Simulation summary

crystal	space group	case	measured	functional	result
Pb2GaSbO6	P4/mmm	-	-	GGA-PBEsol	a-axis length 3.956 angstrom; unit-cell edge length c 8.005 angstrom; density 9.303 g/cc; average distance from each atom to its closest neighbor 2.109 angstrom
vanadium tin platinum sulfide VSn₂PtS₈	-	freestanding sheet	-	GGA-PBE	work function Φ 5.92 eV
ordered CsSn₀.₅Ge₀.₅Br₃	P4/mmm, tetragonal	-	-	PET-MAD-S 1.6 (machine-learned potential)	lowest Γ-point phonon frequency excluding acoustic modes (imaginary reported as negative) -116.1 cm^-1
rhombohedral KNbO₃	R3m, rhombohedral	+1% (0001) biaxial strain	-	GW (G0W0 from PBEsol)	computed Eg^dir 5.226 eV
ordered Al₀.₅Ga₀.₅P₀.₆₂₅As₀.₃₇₅	Cm, monoclinic	-	-	PET-OMat-S (machine-learned potential)	formation energy from the elements -0.47 eV atom⁻¹
rubidium osmium oxide RbOs₂O₆	Fd3̄m, cubic	+1.5% [001] uniaxial strain	unstrained RbOs2O6 (Fd-3m): volume 14.37 Å³/atom (300 K, diffraction)	GGA-PBEsol	volume per atom 14.6 Å³/atom
MoVS₂Se₂	P3m1, trigonal	-1.2% (0001) biaxial strain	-	LDA	magnetization M 0.09 μ_B/atom
Ti₂CS₂	I4/mmm, tetragonal	+1% (001) biaxial strain	-	PBE+D3(BJ)	a-axis length 4.089 angstrom; density 3.413 g/cc; average distance from each atom to its closest neighbor 2.243 angstrom; minimum first-shell distance around C 2.044 angstrom; longest C–neighbour distance in the first coordination sphere 2.044 angstrom; strain component in the direction normal to (001) -1.103 %
titanium nickel silicide TiNiSi₂	P4/mmm, tetragonal	[001] axis strained by +2.4%, remaining dimensions unchanged	-	GGA-PBE	computed energy band gap 0.00 eV
zirconium tungsten molybdenum nitride ZrWMo₄N₆	P3m1, trigonal	+1.5% [11̄00] uniaxial strain	-	r²SCAN	DOS near EF (about ±0.4 eV) 0.411 states/eV per atom; E_strained − E_unstrained 3.072 meV atom⁻¹; uniaxial tensile stress (negative in compression) 6.621 GPa
WRu2Co	P4/mmm	on the lattice of TaRu2Co	-	WC	computed energy band gap 0.00 eV
Hf2Zr3N5	C2/m	+2.4% biaxial strain in the (010) plane, other dimensions held	-	GGA-PBEsol	DOS near EF (about ±0.2 eV) 0.336 states/eV per atom; E_strained − E_unstrained 25.04 meV atom⁻¹; mean in-plane stress (negative in compression) 13.85 GPa